Computed values

When NdFeGe2 (P21/m) is calculated with DFT-r2SCAN, the E_form is -0.5 eV per atom.

We ran DFT-r2SCAN on YZr2N3 (Immm) and found that its E_form is -1.9 eV per atom.

We ran r²SCAN+rVV10 on tetragonal ordered Mg0.25Hg0.25Cd0.5Se (I-42m) and found that its E_form is -0.8 eV per atom.

When UNiAs2 (P4/nmm) is calculated with DFT-r2SCAN, the E_form is -0.8 eV per atom.

We ran vdW-DF-cx on RuO2 (P42/mnm) and found that its E_form is -1.1 eV per atom. Experimentally, RuO2 (P42/mnm) has a formation enthalpy of -1.05 eV/atom (298 K).

We ran r²SCAN+U on orthorhombic barium manganese fluoride BaMnF4 (Cmc2_1) and found that its E_form is -3.6 eV per atom.

We ran DFT-r2SCAN on rhombohedral Th3Pd2Al7 intermetallic (R-3m) and found that its E_form is -0.7 eV per atom.

We ran r²SCAN+rVV10 on rhombohedral Na12LiTl6 intermetallic (R-3) and found that its E_form is -0.1 eV per atom.

When tetragonal strontium nickel silicide SrNiSi3 (I4mm) is calculated with DFT-PBEsol, the E_form is -0.5 eV per atom.

When rhombohedral Sc3MgAu4 intermetallic (R-3m) is calculated with r²SCAN+rVV10, the E_form is -0.8 eV per atom.

We ran DFT-r2SCAN on orthorhombic terbium gallium oxide Tb3GaO6 (Cmc2_1) and found that its E_form is -3.5 eV per atom.

When Mn7Ni9 (I4/mmm) is calculated with DFT-r2SCAN, the E_form is -0.2 eV per atom.

We ran DFT-r2SCAN on monoclinic potassium lanthanum iodide KLaI4 (P2/c) and found that its E_form is -1.7 eV per atom.

When tetragonal potassium copper zinc telluride KCuZnTe2 (I-4m2) is calculated with r²SCAN+rVV10, the E_form is -0.6 eV per atom.

When Ta2NbSe2S4 (Cm) is calculated with r²SCAN+rVV10, the E_form is -1.1 eV per atom.

When tetragonal lithium mercury tin telluride Li2HgSnTe4 (I-42m) is calculated with r²SCAN+rVV10, the E_form is -0.6 eV per atom.

When orthorhombic yttrium tantalum nitride YTaN2 (Pnma) is calculated with DFT-r2SCAN, the E_form is -1.6 eV per atom.

We ran r²SCAN+rVV10 on RbIn2As2 (C2/m) and found that its E_form is -0.4 eV per atom.

When tetragonal cadmium tin arsenide CdSn2As2 (I4_1/amd) is calculated with DFT-r2SCAN, the E_form is -0.1 eV per atom.

When rhombohedral La4ON2 (R-3m) is calculated with DFT-r2SCAN, the E_form is -1.8 eV per atom.

We ran r²SCANh on tetragonal ordered Ba0.5Ca0.5TiO3 (I4mm) and found that its E_form is -3.4 eV per atom.

We ran DFT-r2SCAN on orthorhombic Sc2Au3Ga5 intermetallic (Cmc2_1) and found that its E_form is -0.6 eV per atom.

When monoclinic aluminum selenide Al2Se3 (Cc) is calculated with DFT-r2SCAN, the E_form is -1.0 eV per atom. In the lab, it shows a formation enthalpy of -566.8 kJ/mol, or -1.175 eV/atom (powder, 298 K, tabulated standard enthalpy of formation).

We ran r²SCAN+rVV10 on α-KNO3 (Pnma) and found that its E_form is -1.1 eV per atom. As measured, it has a formation enthalpy of -494.63 kJ/mol (298.15 K).